r2SCAN run on Cd2Mg3ZnO6 (space group P1) finished: volume = 13.1 Å³/atom
LDA run on sphalerite (zinc sulfide), -0.5% isotropic strain within the (111) plane finished: volume = 18.8 Å³/atom; vs expt.: unstrained ZnS (F-43m): volume 19.09 Å³/atom (diffraction)
r2SCAN run on LiTiRhSn (space group F-43m, cubic) finished: volume = 15.4 Å³/atom
GFN1-xTB (tight binding) run on GaP (space group P42/mnm) finished: volume = 23.7 Å³/atom; vs expt.: GaP (F-43m): volume 20.24 Å³/atom (diffraction)
GFN1-xTB (tight binding) run on gamma-silicon nitride, uniaxial strain ε = +0.8% along [001] finished: volume = 9.1 Å³/atom; vs expt.: unstrained Si3N4 (P63/m): volume 10.42 Å³/atom (diffraction)
PBEsol run on Si₅C (space group I-4m2, tetragonal), at p = 5 GPa finished: volume = 15.7 Å³/atom
mBEEF run on Ti₃Ir₂Pt (space group P4/mmm, tetragonal), -2.4% isotropic strain within the (001) plane finished: volume = 14.3 Å³/atom
PBEsol run on AgNi₂AlO₄ (space group I-42m, tetragonal), +2.4% isotropic strain within the (110) plane finished: volume = 11.7 Å³/atom
MACE-MPA-0 (machine-learned potential) run on Mg2Cu2Al (space group Immm) finished: volume = 16.8 Å³/atom
rVV10 run on γ′-NbCo₃ finished: volume = 12.2 Å³/atom
HISS run on Ti2IrN (space group R-3m) finished: volume = 12.1 Å³/atom
PET-MAD-S 1.6 (machine-learned potential) run on Cu₅In (space group P-6m2, hexagonal) finished: volume = 13.6 Å³/atom